DFT results

formula  space group  theory  result  expt.
AuCu3Sn4  C2/m, #12  PET-OMat-S (machine-learned potential)  Hill shear modulus 30.60 GPa; aggregate Young's modulus Y (VRH) 80.96 GPa  -
zinc-blende InP  F-43m  GFN1-xTB (tight binding)  Hill shear modulus 25.25 GPa; aggregate Young's modulus Y (VRH) 67.42 GPa; C11 90.66 GPa; C12 56.72 GPa; C44 32.97 GPa; Poisson's ratio (Hill) 0.335  shear modulus 33 GPa, Young's modulus 89 GPa, C11 101.1 GPa, C12 57.6 GPa (cubic ZnS structure), C44 45.6 GPa (298 K), Poisson's ratio 0.37 (zincblende, single crystal, 300 K, stress and strain within (111) plane, derived from measured elastic constants, ultrasound velocity)
NaH  Fm-3m  PBEsol+D3  Hill shear modulus 21.08 GPa; aggregate Young's modulus Y (VRH) 48.51 GPa; C11 48.02 GPa; C12 10.71 GPa; C44 22.87 GPa; Poisson's ratio (Hill) 0.151  -
IrNi3Ge2Si2  Pm, #6  PET-OMat-S (machine-learned potential)  Hill shear modulus 64.19 GPa; aggregate Young's modulus Y (VRH) 169.6 GPa; highest phonon frequency at q = 0 for the cell used in the calculation 397.7 cm⁻¹; Poisson's ratio (Hill) 0.321; longitudinal wave speed cL in a polycrystal 5.283 km/s; shear sound speed (polycrystalline) 2.714 km/s  -